Calculated properties

Task: estimate the r2SCAN result for MoAu in Pmmn (remark: doubtful: two programs disagree under PBEsol).
Answer: c-axis length 5.997 Å

Task: estimate the r2SCAN result for PdAuIn2 in P4/mmm (at 5 GPa) (remark: doubtful).
Answer: c-axis length 6.594 Å

Task: estimate the r2SCAN result for MoB in I41/amd (+1.6% biaxial strain in the (100) plane).
Answer: c-axis length 17.24 Å, density 8.429 g/cm3, avg. NN distance r_NN 2.099 Å, shortest Mo–neighbor distance in the first coordination shell 2.322 Å, longest center-to-vertex distance in the Mo coordination polyhedron 2.557 Å and relative change in the (100) interplanar spacing -1.001 %
As measured, unstrained MoB (tetragonal, I41/amd) has a = 3.11, c = 16.95 Å. As measured, unstrained MoB (α, I41/amd) has a density of 8.8 g/cm³.

Task: estimate the r2SCAN result for LiIrSe2 in P-3m1 (remark: doubtful: two programs disagree under PBEsol).
Answer: c-axis length 5.770 Å

Task: estimate the r2SCAN result for PdAuNiSn2 in P3m1 (+1% biaxial strain in the (10-10) plane).
Answer: c-axis length 5.550 Å, density 10.78 g/cm3, avg. NN distance r_NN 2.654 Å, shortest Au–neighbor distance in the first coordination shell 2.681 Å, longest center-to-vertex distance in the Au coordination polyhedron 3.314 Å and relative change in the (10-10) interplanar spacing -1.287 %

Task: estimate the r2SCAN result for NiPbO3 in R-3 (remark: doubtful: two programs disagree under PBEsol).
Answer: c-axis length 21.98 Å

Task: estimate the r2SCAN result for PdSnF6 in R-3 (-0.75% biaxial strain in the (0001) plane).
Answer: c-axis length 14.64 Å, density 4.861 g/cm3, avg. NN distance r_NN 2.003 Å, shortest Pd–neighbor distance in the first coordination shell 2.149 Å, longest center-to-vertex distance in the Pd coordination polyhedron 2.149 Å and relative change in the (0001) interplanar spacing 0.464 %
Measurements on unstrained PdSnF6 (LiSbF6 type, R-3) find c = 14.64 Å.

Task: estimate the r2SCAN+D3(BJ) result for SrHgAsI in R-3m (remark: doubtful).
Answer: c-axis length 43.77 Å

Q: What does r2SCAN give for D022 niobium trialuminide (-1.5% uniaxial strain along [100])?
A: The c-axis length is 8.593 Å, the density is 4.615 g/cm3, the avg. NN distance r_NN is 2.698 Å, the shortest Nb–neighbor distance in the first coordination shell is 2.698 Å, the longest center-to-vertex distance in the Nb coordination polyhedron is 2.888 Å and the mean ε_trans is 0.361 %.
Experimentally, unstrained NbAl3 (DO22, I4/mmm) has a density of 4.5 g/cm³ (approximate). Experimentally, unstrained NbAl3 (I4/mmm) has a = 3.841, c = 8.641 Å.

Q: What does r2SCAN give for BaGa in R-3m (+3% uniaxial strain along [11-20])?
A: The c-axis length is 27.54 Å, the density is 4.263 g/cm3, the avg. NN distance r_NN is 3.008 Å, the shortest Ba–neighbor distance in the first coordination shell is 3.460 Å, the longest center-to-vertex distance in the Ba coordination polyhedron is 3.561 Å and the mean ε_trans is -0.339 %.

Task: estimate the r2SCAN result for ilmenite cadmium metastannate (+2.4% biaxial strain in the (10-10) plane).
Answer: c-axis length 15.38 Å, density 6.943 g/cm3, avg. NN distance r_NN 2.095 Å, shortest Cd–neighbor distance in the first coordination shell 2.232 Å, longest center-to-vertex distance in the Cd coordination polyhedron 2.546 Å and relative change in the (10-10) interplanar spacing -2.074 %
In experiments on unstrained CdSnO3 (R-3), a = 5.453, c = 14.96 Å. In experiments on unstrained CdSnO3 (perovskite type, Pnma), the density is 7.615 g/cm³ (X-ray cell volume).

Q: What does r2SCAN give for WN2 in P-6m2 (+2.4% biaxial strain in the (10-10) plane)?
A: The c-axis length is 3.986 Å, the density is 11.92 g/cm3, the avg. NN distance r_NN is 1.662 Å, the shortest W–neighbor distance in the first coordination shell is 2.090 Å, the longest center-to-vertex distance in the W coordination polyhedron is 2.124 Å and the relative change in the (10-10) interplanar spacing is -1.430 %.
In experiments on unstrained WN2 (phase not stated), the density is 7.7 g/cm³ (298 K).

Q: What does r2SCAN give for TiIrPtNi in Pmmm (remark: doubtful: the cells may be in different spin or electronic states, so their differences needn't come from the stated change)?
A: The c-axis length is 3.910 Å.

Task: estimate the HSE06 result for CsRb2ReO4 in I-4 (remark: doubtful: two programs disagree under PBEsol).
Answer: c-axis length 8.534 Å

Q: What does r2SCAN give for D1a WNi4 (-2.4% uniaxial strain along [110])?
A: The c-axis length is 3.563 Å, the density is 12.33 g/cm3, the avg. NN distance r_NN is 2.491 Å, the shortest W–neighbor distance in the first coordination shell is 2.501 Å, the longest center-to-vertex distance in the W coordination polyhedron is 2.538 Å and the mean ε_trans is 0.883 %.
In the lab, unstrained WNi4 (β, D1a MoNi4-type, I4/m) shows a = 5.73, c = 3.533 Å.

Q: What does r2SCAN give for BaPb3O4 in I4mm (+0.75% uniaxial strain along [100])?
A: The c-axis length is 9.867 Å, the density is 8.008 g/cm3, the avg. NN distance r_NN is 2.343 Å, the shortest Ba–neighbor distance in the first coordination shell is 2.557 Å, the longest center-to-vertex distance in the Ba coordination polyhedron is 2.557 Å and the mean ε_trans is -0.491 %.

Task: estimate the r2SCAN result for tetragonal platinous sulfide (-1% uniaxial strain along [100]).
Answer: c-axis length 6.134 Å, density 10.16 g/cm3, avg. NN distance r_NN 2.318 Å, shortest Pt–neighbor distance in the first coordination shell 2.316 Å, longest center-to-vertex distance in the Pt coordination polyhedron 2.322 Å and mean ε_trans 0.214 %
Measurements on unstrained PtS (tetragonal, P42/mmc) find a = 3.48, c = 6.11 Å (X-ray diffraction) and a density of 10.25 g/cm³ (298 K).

Task: estimate the r2SCAN result for IrRuNi2Si2 in P4mm (remark: doubtful: the cells may be in different spin or electronic states, so their differences needn't come from the stated change).
Answer: c-axis length 6.010 Å, density 10.56 g/cm3 and avg. NN distance r_NN 2.335 Å

Q: What does r2SCAN give for Sr4SbTe2Cl in I4/mmm (-1.2% biaxial strain in the (100) plane)?
A: The c-axis length is 13.21 Å, the density is 4.440 g/cm3, the avg. NN distance r_NN is 3.247 Å, the shortest Sr–neighbor distance in the first coordination shell is 3.223 Å, the longest center-to-vertex distance in the Sr coordination polyhedron is 3.382 Å and the relative change in the (100) interplanar spacing is 0.326 %.

Q: What does r2SCAN+D3(BJ) give for germanium monohydride in R-3m (remark: doubtful)?
A: The c-axis length is 14.03 Å.

Task: estimate the r2SCAN result for RbAgPtF6 in P312 (remark: doubtful: two programs disagree under PBEsol).
Answer: c-axis length 5.544 Å

Q: What does r2SCAN give for dihafnium sulfide in P6_3/mmc (-1.2% biaxial strain in the (10-10) plane)?
A: The c-axis length is 11.60 Å, the density is 11.26 g/cm3, the avg. NN distance r_NN is 2.608 Å, the shortest Hf–neighbor distance in the first coordination shell is 2.608 Å, the longest center-to-vertex distance in the Hf coordination polyhedron is 2.617 Å and the relative change in the (10-10) interplanar spacing is 1.074 %.
In experiments on unstrained Hf2S (P63/mmc), a = 3.37, c = 11.79 Å (X-ray diffraction) and the density is 11 g/cm³ (x-ray).

Q: What does r2SCAN give for InGaY2N4 in R3m (+1.2% uniaxial strain along [11-20])?
A: The c-axis length is 34.79 Å, the density is 5.456 g/cm3, the avg. NN distance r_NN is 2.116 Å, the shortest Ga–neighbor distance in the first coordination shell is 1.925 Å, the longest center-to-vertex distance in the Ga coordination polyhedron is 2.144 Å and the mean ε_trans is -0.396 %.

Q: What does PBEsol give for RuAgO4 in I-4 (remark: doubtful)?
A: The c-axis length is 4.879 Å.